Computed values

Within DFT-r2SCAN, AgGa<sub>2</sub>Al<sub>6</sub> in #15 is found to have a CIELAB lightness L* of 93, a CIE 1976 a* coordinate of 0.00, a CIELAB b* of 0.00 and a C* (CIELAB color) of 0.00. KGe<sub>3</sub>As<sub>3</sub> in #62 was studied in r2SCAN+rVV10, where its occupied As 4s band center relative to the valence band maximum equals -10.78 eV, its number of electrons in occupied 4p states per As atom equals 3.6 and its occupied As 4p band center relative to the valence band maximum equals -3.15 eV. Y3CuSnSe7 in P63 was studied in r2SCAN shifted to the HSE06 gap, where its long-wavelength index of refraction equals 2.81, its ε<sub>∞</sub> equals 7.90, its real part of the complex refractive index at 589 nm equals 3.19, its birefringence Δn at long wavelengths equals 0.000, its birefringence at 589 nm equals 0.077 and its direct optical absorption onset E<sub>onset</sub> at 1 μm⁻¹ equals 2.20 eV. Fe10OF19 in P1 was studied in r2SCAN+U, where its DOS effective mass m<sub>d</sub>* of the conduction band equals 15 m0, its effective density of states for electrons at T = 300 K equals 1.5e+21 cm⁻³, its separation between the lowest conduction band and the next one of the same spin equals 0.09 eV, its energy offset to the CBM of the other spin channel equals 1.60 eV, its valence band DOS mass equals 26 m0 and its effective density of states at the valence band edge at 300 K equals 3.3e+21 cm⁻³. KAuGeS<sub>3</sub> in #14 was studied in r2SCAN+rVV10 shifted to the HSE06 gap, where its direct optical absorption onset E<sub>onset</sub> at 1 μm⁻¹ equals 3.22 eV, its computed optical absorption onset relative to E<sub>g</sub> equals 0.06 eV, its direct optical absorption onset E<sub>onset</sub> at 10 μm⁻¹ equals 3.54 eV, its linear absorption coefficient (direct transitions, 589 nm) equals 0.00 per μm and its ideal solar conversion efficiency of a 0.5 micron thick PV cell without phonon-assisted absorption equals 2.6 %. Within DFT-r2SCAN, KSn in #142 is found to have a computed derivative of the smallest direct gap with respect to ln V of 2.06 eV and a bulk modulus of 14.3 GPa. Within DFT-HSE06, In2VF4 in I4/mmm is found to have a computed VBM–CBM gap of 1.44 eV. Within DFT-r2SCAN, Ta<sub>3</sub>VCr<sub>7</sub>Al in #156 is found to have a resistivity × MFP, worst axis of 18.1 ×10⁻¹⁶ Ω m². SrRh<sub>2</sub>GaSn in #129 was studied in DFT-r2SCAN, where its density of states at the Fermi level equals 0.45 per eV per atom. PdTiO<sub>4</sub> in #109 was studied in DFT-r2SCAN, where its ΔE<sub>hull</sub> equals 27 meV per atom, its cohesive energy equals 5.22 eV per atom and its density equals 5.72 g/cc. Within GW (G0W0@r2SCAN), tantalum pentoxide in #5 is found to have a computed direct gap E<sub>g</sub>^dir of 4.50 eV, a quasi-particle pole strength at the valence band top of 0.76, a renormalisation factor Z at the conduction-band minimum of 0.80, a computed E<sub>g</sub>^SOC of 4.01 eV and a computed smallest direct gap including spin–orbit coupling (SOC) of 4.47 eV. Experiment gives Ta2O5 (Amm2) a band gap of 4.0 eV (powder, diffuse reflectance). Experiment gives Ta2O5 (orthorhombic) a band gap of 4.1 eV. Within DFT-r2SCAN, ScAgGe in #187 is found to have a density of states at the Fermi level of 0.15 per eV per atom. KLi3B4O8 in R-3 was studied in DFT-r2SCAN, where its m<sub>e</sub>* (∥ ab) equals 0.83 m0 and its electron effective mass along c equals 0.68 m0. Ca<sub>4</sub>AuGa in #15 was studied in DFT-r2SCAN, where its electric field gradient V<sub>zz</sub> at Ga equals 5.61 ×10²¹ V/m², its Ga quadrupolar asymmetry parameter η<sub>Q</sub> equals 0.42, its magnitude of e²qQ/h at the Ga site equals 23.2 MHz and its highest Ga NQR frequency equals 11.9 MHz. Ca<sub>2</sub>Ce<sub>3</sub>NpN<sub>6</sub> in #12 was studied in DFT-r2SCAN, where its local magnetic moment on Np equals 2.63 μB. Within r2SCAN shifted to the HSE06 gap, KZnBe<sub>3</sub>F<sub>9</sub> in #188 is found to have a long-wavelength index of refraction of 1.35, an ε<sub>∞</sub> of 1.81, a real part of the complex refractive index at 589 nm of 1.35, a birefringence Δn at long wavelengths of 0.004, a birefringence at 589 nm of 0.004 and an Abbe's number of 130.